crystal; symmetry; system; functional; result; experimental value
CsKSn2O3; R-3m; -; HSE06+D3; magnetic moment 0.0 μB per atom; -
TiW8; R-3; -; DFT (r2SCAN); bulk modulus K 294 GPa; -
Ba4Al3Si5; P-6m2; -; r²SCAN+rVV10; "calculated density 3.96 g/cm3; formation energy with respect to competing phases 9 meV per atom; cohesion energy 4.16 eV atom⁻¹; total density of states (TDOS) at E_F 0.45 per eV per atom"; -
ordered Mg0.5Zn0.5Te0.5Se0.5; R3m; -; hybrid DFT (HSE06); volume per atom 28 Å^3/atom; -
MgSnO3; R32; (11-20) surface plane; DFT (r2SCAN); surface energy γ 1.7 J m⁻²; -
Sr3Ga2N4; C2/c; -; an estimate of Ce³⁺'s light (PBEsol ΔSCF and a learned potential's force constants); "estimated Ce³⁺ Stokes shift 0.20 eV; estimated bandwidth of each component of the Ce³⁺ emission doublet at room temperature 184 meV"; -
ScTi2PtN; I4/mcm; neutral N vacancy, N-rich; DFT (r2SCAN); E_f 4.9 eV; -
HfAl2; Fd-3m; -; DFT (r2SCAN); "calculated density 7.52 g/cm3; cohesion energy 5.02 eV atom⁻¹; total density of states (TDOS) at E_F 0.227 per eV per atom"; HfAl2 (P63/mmc): density = 7.532 g/cm³ (X-ray)